Simulation summary

| crystal | space group | system | functional | result | lab value |
|---|---|---|---|---|---|
| CaRuO₂Se | P4/mmm | at 10 GPa | PBE | mean atomic volume 14.9 A^3/atom | - |
| NaLiZrMoO₆ | R3 | - | PBEsol | mean atomic volume 11.6 A^3/atom | - |
| V2ReRu | Fm-3m | - | PBE | mean atomic volume 13.8 A^3/atom | - |
| ordered Hf₀.₆Zr₀.₄N | I4/mmm | +4.5% shear strain between [100] and [001] | PBEsol | computed band-gap energy 0.00 eV | - |
| MgS | P6₃mc | at 4.5 GPa | PBEsol | volume change -6.500 % | - |
| MgCu₂SiSe₄ | Pmn2₁ | -3% uniaxial strain along [100] | r2SCAN | a-axis lattice constant 7.711 Å; b lattice parameter 6.872 Å; lattice constant c 6.553 Å; volumetric mass density 4.738 g/cm3; ⟨d_NN⟩ 2.351 Å; minimum distance from Mg to its nearest neighbors 2.547 Å | MgCu2SiSe4 (Pmn21): a = 7.953, b = 6.797, c = 6.507 Å (293 K, diffraction, on the paper's own axes); unstrained MgCu2SiSe4 (orthorhombic, Pmn21): density = 4.676 g/cm³ (single crystal, calculated from X-ray cell) |
| ordered In₀.₅Ga₀.₅P | Pmn2₁ | +1% uniaxial strain along [100] | PBEsol | computed band-gap energy 1.00 eV | unstrained In0.5Ga0.5P (alloy, F-43m): band gap = 1.9 eV (298 K, direct, random alloy (disordered Ga/In)) |
| CaF2-type PtAl₂ | - | - | SevenNet-0 (machine-learned potential) | ΔE_f -0.95 eV per atom | formation enthalpy = -252 kJ/mol (quoted from the de Boer and Pretorius compilations) |
| SnGeSi4N8 | Pm | - | GFN1-xTB (tight binding) | minimum optical phonon frequency ω_min at the Γ point (imaginary modes negative) 92.82 cm-1 | - |
| HfNi₆Ge₃Si₃ | P-6m2 | -0.75% biaxial strain in the (0001) plane | PET-MAD-S 1.6 (machine-learned potential) | strain energy 1.345 meV per atom; average in-plane stress (σ_xx + σ_yy)/2 (tensile > 0) -2.333 GPa | - |
| GeSc₂Se₄ | I-4m2 | - | PBE | minimum optical phonon frequency ω_min at the Γ point (imaginary modes negative) -25.38 cm-1 | - |
| ordered Ga₀.₅Al₀.₅P | R3m | -4.5% biaxial strain in the (0001) plane | LDA | strain energy 52.64 meV per atom; average in-plane stress (σ_xx + σ_yy)/2 (tensile > 0) -9.803 GPa | - |